Benchmark for (ClO2)BF4 (Cc)

Volume: expt.: 14.11 Å³/atom (diffraction) | calculated: r2SCAN+D4 12.85 Å³/atom; r2SCAN+rVV10 12.45 Å³/atom